{"compound": "Ta2Nb4CN5", "space_group": "C2/m, No. 12", "method": "LDA", "remark": "doubtful: it includes the strain energy of another functional's geometry", "E_form [eV per atom]": -1.57}
{"compound": "calcium nickel aluminum silicide (Ca2Ni4AlSi3)", "space_group": "P-4m2, No. 115", "system": "neutral antisite Si on the Ni sublattice (site 1 of 3), 30 atoms per supercell, pure elements as reference", "method": "HSE06", "remark": "doubtful: it includes the strain energy of another functional's geometry", "E_form [eV]": 0.33}
{"compound": "manganese arsenide (Mn2As)", "space_group": "F-43m, No. 216", "method": "r2SCAN", "remark": "doubtful", "E_form [eV per atom]": 0.10}
{"compound": "Ti3Co2Cu3", "space_group": "P-62m", "system": "(10-10) surface, 16.8 Å film", "method": "PBEsol", "work function Φ [eV]": 3.99}
{"compound": "Ti-Ta compound TiTa", "space_group": "P4/mmm, No. 123", "system": "(101)-oriented surface, 10.3 Å thick layer", "method": "PBEsol", "surface energy [J/m2]": 2.56}
{"compound": "Ti4WAl2C3", "space_group": "R3m", "system": "neutral Al-on-W antisite, 40-atom cell", "method": "r2SCAN+SOC", "DOS near EF (about ±0.4 eV) [states/eV per atom]": 0.338}
{"compound": "zinc nickel selenide (ZnNi2Se4)", "space_group": "I41/amd, No. 141", "system": "neutral Zn self-interstitial, 28-atom simulation cell", "method": "LDA", "remark": "doubtful: a label or description may not fit the structure that was computed", "DOS near EF (about ±0.4 eV) [states/eV per atom]": 0.627}
{"compound": "Cu2BiSbS2F4", "space_group": "Amm2, No. 38", "method": "PBEsol", "remark": "doubtful: the cell and its end members may not have kept one structure", "E_mix (ref. CuBiSF2 and CuSbSF2, both Cmcm) [meV per atom]": 3.217}
{"compound": "CuHg2GaTe4", "space_group": "I-42m", "method": "r2SCAN", "calculated density [g cm⁻³]": 6.944, "average nearest-neighbor distance ⟨dNN⟩ [angstrom]": 2.664, "unit-cell parameter a [angstrom]": 6.259, "cell length c [angstrom]": 12.76, "mean Te–neighbor distance (4 nearest neighbors) [angstrom]": 2.731}
{"compound": "PbBrI", "space_group": "Pnma, No. 62", "system": "(100)-oriented surface, 8.7 Å thick layer", "method": "rMS-RPBEl", "CBM depth below vacuum [eV]": 2.91}
{"compound": "KRhS2", "space_group": "C2/m", "method": "HSE06", "volume per atom [Å3/atom]": 20.1}
{"compound": "TaCoNiSi3", "space_group": "R3m", "system": "Au substituting for Co, 1 in 4", "method": "PBEsol", "remark": "doubtful: the average over energy may be far from the value at the Fermi level itself, and can even change the other way", "DOS near EF (about ±0.4 eV) [states/eV per atom]": 0.356}
{"compound": "potassium titanium niobium oxide (K2TiNbO6)", "space_group": "P4mm, No. 99", "method": "PBEsol", "DOS near EF (about ±0.4 eV) [states/eV per atom]": 0.457, "spin polarization ratio near the Fermi energy [%]": -21.79, "largest local spin magnetic moment μ_spin [μB]": 0.150}
{"compound": "CaScSb", "space_group": "I4/mmm", "system": "(100) surface, 8.9 Å film", "method": "r2SCAN", "surface energy [J/m2]": 0.95}
{"compound": "Ti6CN2O3", "space_group": "C2/m", "system": "(100) surface, 6.4 Å film", "method": "PBEsol", "surface energy [J/m2]": 1.46}
{"compound": "zircon-type YVO4", "system": "Br on the O site, 1 out of 24", "method": "DD-PBE0", "remark": "doubtful", "computed widest gap in the density of states around EF [eV]": 2.996, "measured": "undoped YVO4 (zircon, I41/amd): band gap = 3.8 eV (single crystal, optical absorption and reflectance)"}